formula; space group; system; theory; remark; result; expt.
In2AlGaAs4; Pm; +1% uniaxial strain along [100]; PBEsol; -; "energy relative to the unstrained cell 0.695 meV/atom; uniaxial stress, positive in tension 0.880 GPa"; -
PHF2; P2_12_12_1; at 1.5 gigapascals; LDA; -; calculated smallest direct gap 2.636 eV; -
LuTaO4; Pnc2; -; PBEsol; doubtful; hole mass (harmonic mean over directions) 2.272 m_e; -
SrAgOF; P4/nmm; at 4 gigapascals; WC; -; volume 14.6 Å³/atom; -
Mg2CoF6; P-31c; -; r²SCAN; -; largest spin moment on one atom 2.760 μB; -
MnCoS2; R-3m; -; LDA; -; magnetic moment 1.08 μB/atom; -
HgZn2Sn3P6; P-4m2; -3% biaxial strain in the (001) plane; PBE; -; volume 23.5 Å³/atom; -
NbTa3P4; Pm; +2.4% uniaxial strain along [100]; SCAN; -; density of states within about 0.2 eV of the Fermi level 0.410 states/eV per atom; -
perovskite-type RbNbO3; Amm2; -4.5% biaxial strain in the (001) plane; PBEsol; -; static dielectric constant 18.8; unstrained RbNbO3 (Amm2): static permittivity 76 (powder, 200 K, dielectric measurement)
HgZnTe2; R-3m; -; rSCAN; -; calculated band gap 0.00 eV; -
alpha-magnesium dichloride; R-3m; -; LDA; doubtful: it includes the strain energy of another functional's geometry; energy relative to the octahedral (1T) structure -0.060 meV/atom; -
Nb5Ge3; I4/mcm; biaxially strained by +1% in the (001) plane; r²SCAN; -; "lattice constant a 6.749 Å; lattice constant c 11.93 Å; density 8.341 g/cm³; mean distance to the nearest neighbour 2.642 Å; shortest distance from Nb to its first shell of neighbours 2.629 Å; longest distance from Nb to its first shell of neighbours 3.219 Å"; "unstrained Nb5Ge3 (W5Si3 type, I4/mcm): density 8.55 g/cm³ (X-ray density); unstrained Nb5Ge3 (tetragonal, I4/mcm): a = 10.165, c = 5.135 Å (X-ray diffraction)"
layered Li2MnO3; -; -; LDA+U; -; largest spin moment on one atom 2.888 μB; ordered moment 2.29 μB (monoclinic layered honeycomb, single crystal, for Mn, 10 K, single-crystal neutron diffraction)
YCu2InO4; C2/m; -; MACE-MPA-0 (machine-learned potential); without LO-TO splitting; highest zone-center phonon 623 cm-1; -
hexagonal lanthanum(III) oxide; P-3m1; -; r²SCAN; -; formation energy -3.76 eV/atom; formation enthalpy -1793.7 kJ/mol (A-type hexagonal)
SnSiO4; P2; biaxially strained by +2.4% in the (010) plane; LDA; -; calculated smallest direct gap 1.956 eV; -